Calculated properties

GGA-PBEsol predicts that cubic antimony dioxide (Fm-3m) (on the lattice of BiO2) has an elastic modulus C44 of 14.84 GPa, a VRH Poisson's ratio of 0.342, a polycrystalline longitudinal sound velocity of 4.837 km s⁻¹, a transverse sound velocity vt of the polycrystalline aggregate of 2.369 km s⁻¹ and a ΘD (elastic) of 333.4 K. r²SCAN gives Y2Sc3N5 (C2/m) a lattice parameter along the a axis of 10.95 Å, a lattice parameter b of 3.309 Å, a lattice parameter c of 8.117 Å, a ρ_calc of 4.969 g/cm^3, an average nearest-neighbour interatomic distance of 2.262 Å and a lattice angle β of the conventional cell of 119.6 degrees. DFT-LDA predicts that rhombohedral zinc tin trioxide (R3c) (remark: doubtful: it includes the strain energy of another functional's geometry) has a ΔE (vs. R32 phase) of -29.38 meV/atom. GGA-PBE gives Sr2NbTiO6 (P4/mmm) (at 12 GPa) an electronic DOS g(EF) of 0.208 states/eV per atom. GGA-PBEsol gives tetragonal ordered PbS0.2Te0.8 (I4/mmm) (at 1.5 GPa) (remark: doubtful: the gap is so narrow that the bands may be inverted) an electron effective mass m* of 0.15 m0. HSEsol gives cubic perovskite yttrium monoaluminate a calculated Eg (direct) of 4.961 eV. GGA-PBE gives ZrGeO4 (Pmmm) a transverse sound velocity vt of the polycrystalline aggregate of 4.143 km s⁻¹ and a ΘD (elastic) of 607.4 K. GGA-PBEsol gives CsLuS2 (P63/mmc) a calculated band gap of 1.9 eV. In experiments on WO3 (P21/c), the volume is 13.24 Å³/atom (diffraction). r²SCAN predicts that WO3 (P-421m) has a volume per atom of 14 Å3/atom. In experiments on unstrained SiC (3C, F-43m), the electron mass is 0.32 m_e (conductivity). PW91 gives 3C-carborundum (F-43m) (+1.5% uniaxial strain along [110]) (remark: doubtful: the result may have an error that comes from the set-up or the analysis) an electron effective mass m* of 0.29 m0. GGA-PBEsol predicts that Ir2Cu (I4/mcm) (on the lattice of Co2Cu) has a near-Fermi-level density of states (DOS, window half-width ≈ 0.2 eV) of 1.239 states/eV per atom. r2SCAN+D3(BJ) gives rhombohedral As2SeTe2 (R3m) (remark: doubtful: the gap is so narrow that the bands may be crossed or inverted) a calculated Eg (direct) of 0.101 eV. GGA-PBE predicts that AlAsO4 (I-4) (+1.6% biaxial strain in the (001) plane, other dimensions held) has an energy difference ΔE with respect to the unstrained lattice of 1.258 meV/atom and a mean in-plane stress (negative in compression) of 0.745 GPa. SevenNet-l3i5 (machine-learned potential) predicts that hexagonal cadmium(II) selenide has a min. optical phonon freq. at Γ (imag. as negative) of 33.79 cm-1. PET-OMat-S (machine-learned potential) predicts that rhombohedral Si2CGe (R3m) (-1% biaxial strain in the (0001) plane) has a volume per atom of 15 Å3/atom. HSE06@PBE predicts that Li3InF6 (Fm-3m) has a calculated band gap of 7.0 eV.